Compound, Space group, System, Theory, Remark, Highest-frequency Γ mode without LO–TO splitting [cm-1], expt.
W2S3Se, #156, -0.5% biaxial strain in the (0001) plane, PBE+D3(BJ), without LO-TO splitting, 433, -
3C-SiC, #216, -0.5% uniaxial strain along [001], SCAN, without LO-TO splitting, 793, "unstrained SiC (3C (zinc blende), F-43m): highest zone-centre phonon = 797.5 cm⁻¹ (292 K, FTIR reflectance)"
Mg2ZnO3, #164, "-1.5% uniaxial strain along [0001], other dimensions held", r2SCAN meta-GGA, without LO-TO splitting, 644, -
Na2NbSbO6, #148, -, SevenNet-0 (machine-learned potential), without LO-TO splitting, 819, -
hexagonal diamond Si, #194, -0.5% biaxial strain in the (10-10) plane, DFT (PBEsol), without LO-TO splitting, 509, "unstrained Si (4-layer polytype, P63/mmc): highest zone-centre phonon = 516 cm⁻¹ (powder, Raman at room temperature)"
wurtzite AlN, -, +2% uniaxial strain along [0001], DFT (PBEsol), without LO-TO splitting, 701, "AlN (F-43m): highest zone-centre phonon = 646 cm⁻¹ (film, infrared spectroscopic ellipsometry)"
Ta5NbC3N3, Imm2, -, PET-OMat-S (machine-learned potential), without LO-TO splitting, 757, -
InGaTe2, -, sheet, DFT (PBE), without LO-TO splitting, 238, -
MnFePdNi5, #123, -, PET-OMat-S (machine-learned potential), without LO-TO splitting, 271, -
SnCSi, Cm, -, DFT (PBE), without LO-TO splitting, 884, -
YScInN3, #156, -, PET-OMAD-S (machine-learned potential), without LO-TO splitting, 599, -
MgZnO2, Cmmm, -1.6% biaxial strain in the (001) plane, PET-OMAD-S (machine-learned potential), without LO-TO splitting, 603, -